First-principles data

V12CuGe3 (space group Pmmm, no. 47) by Meep, on r2SCAN -> wire-grid polarisation extinction ratio for 365 nm light 33.1 dB, wire-grid polarizer transmittance at 365 nm 67 %
Bi2InTe4 (space group R-3m, no. 166) by optB86b-vdW -> formation energy -0.23 eV atom⁻¹
smirnite (Bi2O2(TeO3)) by r2SCANh (remark: without LO-TO splitting) -> highest optical phonon frequency at Γ 788 1/cm; vs lab value: Bi2O2(TeO3) (Aem2): highest zone-centre phonon = 762 cm⁻¹ (nanostructure, 20 nm, Raman)
Rb8SnO6 (space group P6_3cm, no. 185) by r²SCAN -> cell volume per atom 24.4 Å3/atom
Hf2ZrN4 (space group Cmcm) by r2SCAN+rVV10 -> mass per unit volume 10.05 g/cm3, energy above the convex hull of competing phases -4 meV per atom, cohesive energy (E_coh) 7.44 eV atom⁻¹
V3AsN (space group Cmcm, no. 63) by PBEsol -> formation energy -0.88 eV atom⁻¹
Mo3Sb2O12 (space group P2_1/c, no. 14) by HSE06 -> computed smallest direct gap 3.87 eV, computed E_g (with SOC) 3.83 eV, mass per unit volume 4.63 g/cm3, energy above the convex hull of competing phases 5 meV per atom
BaZrTeO6 (space group P-31c, no. 163) by HSE06 -> formation energy -2.40 eV atom⁻¹
Pr6MoO12 (space group R-3), (21-31) surface by r²SCAN (remark: 4f levels left out) -> IP 5.51 eV
Mn4RuGa5(110) slab (space group P4/mmm, no. 123) by r²SCAN -> surface energy γ 1.24 J/m^2
defect chalcopyrite HgAl2Te4(101) slab by r2SCAN+rVV10 -> surface energy γ 0.46 J/m^2
Sc2RuAl3 (space group P6_3/mmc, no. 194) by r²SCAN -> formation energy -0.70 eV atom⁻¹